Formula	Space group	Case	Functional	Transverse speed of sound in a polycrystal [km/s]	Elastic Debye temperature [K]	measured
Ga5P4As	R3m	-	PBEsol	3.398	409.3	-
NiRu	P4/mmm	on the lattice of NiFe	PBEsol	3.887	586.5	-
B3N2P	Imm2	-	GFN1-xTB (tight binding)	8.417	1392	-
In2PAs	R3m	-	MACE-MPA-0 (machine-learned potential)	2.205	242.0	-
SnSi4Ge5	Imm2	-	GFN1-xTB (tight binding)	2.936	338.7	-
MgCd2ZnSe4	Amm2	-	PBEsol	1.869	210.8	-
B2 MgY	-	started as Pmma	RPBE	2.649	286.7	-
Al2SbAs	P-4m2	-	LDA	2.941	330.5	-
Al4P2AsSb	R3m	-	PBE	3.491	402.1	-
Hg2SSe	R-3m	-	PBEsol	1.657	199.6	-
hcp aluminum	-	started as hcp	LDA	2.778	370.7	Al (Fm-3m): Debye temperature 394 K (moderate-temperature value); Al (phase not stated): transverse speed of sound 3.04 km/s (298 K, orientation average)
NiIr	Imma	-	MACE-MPA-0 (machine-learned potential)	2.829	400.7	-
cubic lead titanate	-	started as Pmmm	PBE	3.362	480.2	PbTiO3 (P4mm): Debye temperature 337 K (polycrystal, calorimetric, specific heat)
Sc3BiO6	R-3	R3 order with 12% unlike pairs	MACE-MPA-0 (machine-learned potential)	3.077	435.6	-
wurtzite GaP	P63mc	-	PET-MAD-S 1.6 (machine-learned potential)	3.493	423.2	GaP (F-43m): transverse speed of sound 3.75 km/s; GaP (zincblende, F-43m): Debye temperature 456 K
NbSi	Cmmm	-	r2SCAN	3.644	483.5	-
TiSiTaC3	C222	-	PET-OMAD-S (machine-learned potential)	3.209	463.5	-
SnGeSi4	P3m1	-	r2SCAN	3.884	450.9	-
Y2ScInN4	Cmme	-	PET-OMat-S+D3(BJ) (machine-learned potential)	4.223	588.5	-
Al4PAsSb2	I-4	-	LDA	3.065	348.7	-
4H-Ag	P63/mmc	started as P63/mmc	PBE	1.667	213.9	Ag (Fm-3m): transverse speed of sound 1.61 km/s (polycrystal, 295 K); Ag (fcc, Fm-3m): Debye temperature 220 K
Mg2CdZnO4	Pm	-	PBE	2.852	402.5	-
YSc2N3	Cmcm	-	r2SCAN	5.481	775.0	-
Al4As3P	P3m1	-	PBEsol	3.410	401.9	-
InAl2P3	Cmc21	-	PBE	3.542	415.9	-
HfSnSi2O8	Immm	-	PBEsol	4.447	683.6	-
Li3TaSe2Te2	Cmm2	-	PBEsol	1.068	111.6	-
In2AlN3	Immm	-	PBEsol	4.020	593.4	-
CoCu	Fd-3m	-	PET-OMat-S (machine-learned potential)	2.805	416.6	-
Al2PAs	P3m1	-	LDA	3.752	449.8	-
In3P2As	Imm2	-	r2SCAN+D3(BJ)-ATM	2.538	283.3	-
TiNbN2	Pmm2	on the lattice of TiWN2	PBEsol	5.333	826.9	-